First-principles data

PET-MAD-S 1.6 (machine-learned potential) run on Sc4CN3 (Pm-3m) (remark: without LO-TO splitting) finished: highest Γ-point phonon frequency = 529 1/cm
DFT (PBEsol) run on ScInN2 (R-3m) (remark: without LO-TO splitting) finished: highest Γ-point phonon frequency = 580 1/cm
SevenNet-l3i5 (machine-learned potential) run on ordered Mg₁.₅Cd₀.₅CuTe₃ (No. 6) (remark: without LO-TO splitting) finished: highest Γ-point phonon frequency = 246 1/cm
GFN1-xTB (tight binding) run on MoSSe, two-dimensional (2D) nanosheet, +1.5% in-plane biaxial strain (remark: without LO-TO splitting) finished: highest Γ-point phonon frequency = 366 1/cm
r2SCAN meta-GGA run on ordered CaHf₀.₅Zr₀.₅O₃ (No. 123) (remark: without LO-TO splitting) finished: highest Γ-point phonon frequency = 836 1/cm
DFT (PBE) run on Ni2MnGa (Fm-3m) (remark: without LO-TO splitting) finished: highest Γ-point phonon frequency = 246 1/cm
SevenNet-l3i5 (machine-learned potential) run on Pd3Bi2O2 (R-3m) (remark: without LO-TO splitting) finished: highest Γ-point phonon frequency = 395 1/cm
r2SCAN meta-GGA run on YScIn₂N₄ (No. 166) (remark: without LO-TO splitting) finished: highest Γ-point phonon frequency = 596 1/cm
PET-OMat-S (machine-learned potential) run on Sc₂YN₃ (No. 12) (remark: without LO-TO splitting) finished: highest Γ-point phonon frequency = 615 1/cm
DFT (PBE) run on LaAgOSe (P3m1) (remark: without LO-TO splitting) finished: highest Γ-point phonon frequency = 282 1/cm
SevenNet-l3i5 (machine-learned potential) run on MgZnHf2O6 (R3) (remark: without LO-TO splitting) finished: highest Γ-point phonon frequency = 635 1/cm
PET-OMat-S (machine-learned potential) run on BaReO3 (P63/mmc) (remark: without LO-TO splitting) finished: highest Γ-point phonon frequency = 624 1/cm
PET-OMat-S (machine-learned potential) run on Tl2InBi3 (P-3m1) (remark: without LO-TO splitting) finished: highest Γ-point phonon frequency = 80 1/cm
PET-OMat-S (machine-learned potential) run on Cd₅PbS₆ (No. 8) (remark: without LO-TO splitting) finished: highest Γ-point phonon frequency = 279 1/cm
PET-MAD-S 1.6 (machine-learned potential) run on LaB₂ (No. 191) (remark: without LO-TO splitting) finished: highest Γ-point phonon frequency = 569 1/cm
PET-OMat-S (machine-learned potential) run on Ga₆AlAs₃Sb₄ (No. 160) (remark: without LO-TO splitting) finished: highest Γ-point phonon frequency = 349 1/cm
PET-OMAD-S (machine-learned potential) run on ordered GaAs₀.₂₅Sb₀.₇₅ (No. 38) (remark: without LO-TO splitting) finished: highest Γ-point phonon frequency = 229 1/cm
PET-MAD-S 1.6 (machine-learned potential) run on NbSi₄C₅ (No. 156) (remark: without LO-TO splitting) finished: highest Γ-point phonon frequency = 867 1/cm
r2SCAN meta-GGA run on Y₂PtZn (No. 123), +1% biaxial strain parallel to (001) (remark: without LO-TO splitting) finished: highest Γ-point phonon frequency = 189 1/cm
PET-OMat-S (machine-learned potential) run on alpha-Ti (P63/mmc) (remark: without LO-TO splitting) finished: highest Γ-point phonon frequency = 241 1/cm
DFT-LDA run on Cr3Ge2 (P-6m2) (remark: without LO-TO splitting) finished: highest Γ-point phonon frequency = 404 1/cm
DFT-LDA run on zinc-blende InP (F-43m), -4.5% biaxial strain in the (001) plane (remark: without LO-TO splitting) finished: highest Γ-point phonon frequency = 333 1/cm [measured: unstrained InP (zincblende, F-43m): highest zone-centre phonon = 308.2 cm⁻¹ (4.2 K, quoted from earlier work)]
r2SCAN meta-GGA run on wurtzite indium antimonide, ε_[11̄00] = +0.75%, uniaxial (remark: without LO-TO splitting) finished: highest Γ-point phonon frequency = 175 1/cm [measured: unstrained InSb (zinc blende, F-43m): highest zone-centre phonon = 180 cm⁻¹ (Raman spectroscopy)]
DFT-LDA run on MgMnTe₂ (No. 164) (remark: not the ground state; doubtful; without LO-TO splitting) finished: highest Γ-point phonon frequency = 271 1/cm